Simulation summary

Crystal; Space group; System; Functional; Remark; Result; lab value
BAl2AsSb2; I-4m2, tetragonal; -; PET-OMAD-S+D3(BJ) (machine-learned potential); -; mean atomic volume 22.4 Å^3/atom; -
AlBP2; P-4m2, tetragonal; -; GGA-PBEsol; without LO-TO splitting; highest phonon wavenumber at q = 0 (without LO–TO splitting) 667 cm-1; -
HfSiO4; I41/amd, tetragonal; under an applied pressure of 6 GPa; GGA-PBE; -; mean atomic volume 10.8 Å^3/atom; HfSiO4 (I41/amd) at ambient pressure: volume = 10.73 Å³/atom (diffraction)
6H-SiC; -; starting from P63mc structure 2; HSE; -; computed electronic band gap 2.94 eV; band gap = 3.02 eV (6H)
rock-salt ZrN; Fm-3m, cubic; -; r²SCAN; -; intrinsic resistivity at 300 K 14.5 μΩ·cm; resistivity = 20 μΩ cm (cubic, 293 K)
zinc-blende GaP; -; -; PET-OMAD-S (machine-learned potential); -; "Vickers hardness predicted by an empirical model 6.812 GPa; longitudinal sound speed in the polycrystalline material 5.773 km s⁻¹; aggregate shear-wave velocity VS 3.294 km s⁻¹; θD^el 400.8 K"; microindentation hardness = 9.2 GPa (300 K), longitudinal speed of sound = 6.33 km/s, transverse speed of sound = 3.75 km/s, Debye temperature = 446 K (300 K)
AgAl3; I4/mmm, tetragonal; -; r²SCAN; -; mean atomic volume 16.5 Å^3/atom; -
rock-salt CsF; Fm-3m, cubic; under an applied pressure of 3 GPa; GGA-PBEsol; -; mean atomic volume 24.1 Å^3/atom; CsF (Fm-3m) at ambient pressure: volume = 27.11 Å³/atom (diffraction)
alpha-Ge; -; -; GGA-PBEsol; -; "Vickers hardness predicted by an empirical model 7.259 GPa; longitudinal sound speed in the polycrystalline material 4.991 km s⁻¹; aggregate shear-wave velocity VS 3.016 km s⁻¹; θD^el 349.9 K"; Knoop hardness = 800 kgf/mm² (diamond, 298 K), longitudinal speed of sound = 5.18 km/s (293 K), transverse speed of sound = 3.1 km/s (293 K), Debye temperature = 362 K
Mo2NbCN2; I4mm, tetragonal; -; GGA-PBE; -; DOS within ~0.2 eV of EF 0.547 states/eV per atom; -
BN; F-43m, cubic; +1% equibiaxial strain in (110); GGA-PBEsol; without LO-TO splitting; highest phonon wavenumber at q = 0 (without LO–TO splitting) 1042 cm-1; unstrained BN (zinc blende (cubic), F-43m): highest zone-centre phonon = 1056 cm⁻¹ (Raman scattering)
NbO; Pm-3m, cubic; -; SCAN; -; mean atomic volume 12.7 Å^3/atom; volume = 12.44 Å³/atom (diffraction)